Simulation summary

Within MEAM (force field), dhcp palladium is found to have a softest optical mode frequency at q = 0 (negative if unstable) of 62.03 1/cm.

triclinic BaBr3 (space group P-1) was studied in r²SCAN, where its softest optical mode frequency at q = 0 (negative if unstable) equals 40.17 1/cm, its mean high-frequency relative permittivity equals 3.561 and its n_∞ (orientational average) equals 1.887.

Within MACE-MPA-0 (machine-learned potential), orthorhombic InGa2AuAs4 (space group Pmm2) is found to have a G_VRH of 17.50 GPa, a Hill Young's modulus E_H of 47.58 GPa, a polycrystalline Poisson's ratio ν (Hill average) of 0.359, a polycrystalline longitudinal elastic wave velocity v_l of 3.622 km s⁻¹, a v_t (polycrystal) of 1.696 km s⁻¹ and a Debye temperature Θ_D from the average sound velocity of 192.8 K.

monoclinic W3VN4 (space group Pm) was studied in HISS+SOC, where its average DOS within approximately ±0.2 eV of the Fermi level equals 0.286 states/eV per atom.

Within GGA-PBEsol, monoclinic Pd4Si3Ge (space group Pm) (remark: without LO-TO splitting) is found to have a top zone-centre optical mode of 370 1/cm.

tetragonal TiTaWAl (space group P4mm) was studied in HISS+SOC, where its theoretical bandgap energy equals 0.00 eV.

Within GGA-PBEsol, trigonal LaAu2AgAl2 (space group P-3m1) is found to have a bulk elastic modulus of 100 GPa.

Within HSE, orthorhombic KTl2Br3 (space group Immm) is found to have a theoretical bandgap energy of 3.64 eV.

monoclinic CoPt3 (space group C2/m) (+1.2% biaxial strain parallel to (001)) was studied in PET-OMat-S (machine-learned potential), where its softest optical mode frequency at q = 0 (negative if unstable) equals 79.62 1/cm.

orthorhombic calcium trisulfide (space group Aea2) (-1.5% biaxial strain parallel to (001)) was studied in PET-OMAD-S (machine-learned potential), where its cell volume per atom equals 20.9 Å3/atom.

Within GGA-PBEsol, cubic Li3TaSe4 (space group P-43m) is found to have a softest optical mode frequency at q = 0 (negative if unstable) of 53.53 1/cm, a mean high-frequency relative permittivity of 3.460, a n_∞ (orientational average) of 1.860 and a n_e − n_o of 0.000.

In experiments on BAs (cubic, F-43m), the band gap is 1.81 eV. wurtzite boron arsenide (space group P63mc) was studied in r2SCAN+SOC, where its theoretical bandgap energy equals 1.26 eV.

Within GGA-PBEsol, trigonal NiPtSn2 (space group P-3m1) is found to have a bulk elastic modulus of 136 GPa.

Within PBE0, orthorhombic YAgTe2 (space group Pmm2) is found to have a cell volume per atom of 28.8 Å3/atom.

monoclinic Ca4LaB3O10 (space group Cm) (at 7.5 GPa) was studied in evGW0@r2SCAN, where its theoretical E_g^dir equals 7.284 eV.

Within HSE, monoclinic SnHfS2Se2 (space group C2) is found to have a theoretical E_g^dir of 1.404 eV.

rhombohedral Pb6CdSTe6 (space group R3m) was studied in LAK, where its theoretical E_g^dir equals 1.114 eV.

Within MN12-SX, monoclinic Ga2STe2 (space group Cc) is found to have a theoretical bandgap energy of 2.33 eV.

tetragonal GdY5Ag4Al2 (space group I4/mmm) was studied in GGA-PBEsol, where its average DOS within approximately ±0.4 eV of the Fermi level equals 1.026 states/eV per atom, its spin polarization around the Fermi energy equals -21.25 %, its G_VRH equals 32.05 GPa, its Hill Young's modulus E_H equals 83.66 GPa, its highest phonon frequency at q = 0 for the cell used in the calculation equals 262.3 1/cm and its highest spin magnetic moment among all atomic sites equals 7.051 μB.

Within HSE, tetragonal V2Ru3In (space group P4/mmm) is found to have an average DOS within approximately ±0.4 eV of the Fermi level of 0.580 states/eV per atom.

Within GGA-PBEsol, monoclinic BaCuBSe3 (space group C2/m) is found to have a cell volume per atom of 23.4 Å3/atom.

Within MACE-MPA-0+D3(BJ) (machine-learned potential), rhombohedral LuH2Br (space group R-3m) is found to have an E_f of -1.31 eV atom⁻¹.

Within r²SCAN, Cs2MoOBr5 (space group I4mm) (-1.5% biaxial strain in the (001) plane) is found to have a total magnetic moment per atom of 0.11 Bohr magnetons per atom.

hexagonal SrPdP (space group P-6m2) was studied in MACE-MPA-0 (machine-learned potential), where its E_f equals -1.02 eV atom⁻¹.

Measurements on unstrained CaMoO4 (I41/a) find a volume of 12.98 Å³/atom (diffraction). scheelite-type CaMoO4 (space group I41/a) (+2% uniaxial strain along [001]) was studied in MACE-MPA-0 (machine-learned potential), where its cell volume per atom equals 13.9 Å3/atom.

Within MACE-MPA-0 (machine-learned potential), SrZrN2 (space group R-3m) (+3.6% biaxial strain in the (0001) plane, other dimensions held) is found to have a ΔE vs. the undeformed cell of 40.47 meV/atom and a mean in-plane normal stress in the tension-positive convention of 11.19 GPa.

tetragonal WCo2GeSi2 (space group P4mm) was studied in HISS, where its average DOS within approximately ±0.2 eV of the Fermi level equals 0.347 states/eV per atom.

hexagonal MgNi2In (space group P63/mmc) was studied in SevenNet-0 (machine-learned potential), where its softest optical mode frequency at q = 0 (negative if unstable) equals 76.99 1/cm.

Within GGA-PBEsol, orthorhombic Sc2AlN3 (space group Immm) (remark: without LO-TO splitting) is found to have a top zone-centre optical mode of 624 1/cm.

Ga3Al2Bi3Sb2 (space group C2) (+2.4% biaxial strain in the (001) plane) was studied in r²SCAN, where its lattice parameter a equals 14.35 angstrom, its unit cell dimension b equals 6.426 angstrom, its unit-cell edge length c equals 10.02 angstrom, its ρ_calc equals 5.919 g/cc, its mean distance to the closest neighbouring atom equals 2.715 angstrom and its shortest Ga–neighbor distance in the first coordination shell equals 2.688 angstrom.

monoclinic SnSi2Ge3 (space group Cm) (-2% biaxial strain parallel to (001)) was studied in HSE, where its theoretical bandgap energy equals 0.61 eV.

Within WC+SOC, L12 Pt3Ag (space group Pm-3m) (+2% [110] uniaxial strain, lateral dimensions fixed) is found to have an average DOS within approximately ±0.2 eV of the Fermi level of 1.018 states/eV per atom and a Fermi velocity averaged over the Fermi surface of 3.498 10⁵ m/s.